First-principles data

Li2MgSnS4 (#82) by MACE-MPA-0 (machine-learned potential) -> min. optical phonon freq. at Γ (imag. as negative) 113.4 1/cm
Cd2Hg2STe3 (P3m1), -0.5% biaxial strain in the (0001) plane by rMS-RPBEl -> strain energy per atom 0.455 meV atom⁻¹, direction-averaged in-plane stress σip (positive for tension) -0.337 GPa
Au2Co2TeO6 (#12) by HSE -> calculated energy gap 1.19 eV
C8H8N18O8 (P-1), -1% biaxial strain in the (001) plane by r2SCAN+D4 -> calculated energy gap 1.93 eV
Y2SO6 (#121) by rMS-RPBEl -> atomic volume 13.0 A^3/atom
Ag2FeSnS4 (Fmm2) by GGA-PBEsol -> formation energy from the elements -0.25 eV atom⁻¹; vs lab value: Ag2FeSnS4 (I-42m): formation enthalpy = -322.1 kJ/mol (298 K, solid-state EMF)
Sc6YGaN8 (C2) by GGA-PBEsol -> atomic volume 11.4 A^3/atom
YTi2Ir2 (I4/mmm) by r²SCAN -> lattice parameter along the a axis 4.232 Å, unit-cell edge length c 10.71 Å, theoretical density 9.851 g/cm^3, mean nearest-neighbor separation 2.680 Å
IrNiGe2Si2 (#166) by MACE-MPA-0 (machine-learned potential) -> arithmetic mean of the Voigt and Reuss shear moduli 34.24 GPa, VRH-averaged elastic modulus E 95.63 GPa, elastic stiffness coefficient c11 186.3 GPa, elastic stiffness coefficient c12 129.7 GPa, elastic stiffness coefficient c13 134.1 GPa, elastic stiffness coefficient c33 222.6 GPa
NpSi2 (#15), +3% biaxial (010) strain at constant perpendicular cell length by GGA-PBEsol -> calculated energy gap 0.00 eV
YIn2BiTe4 (#10) by PET-OMat-S (machine-learned potential) -> formation energy from the elements -0.62 eV atom⁻¹
Co4Pt5 (#139) by PET-OMat-S (machine-learned potential) -> formation energy from the elements -0.08 eV atom⁻¹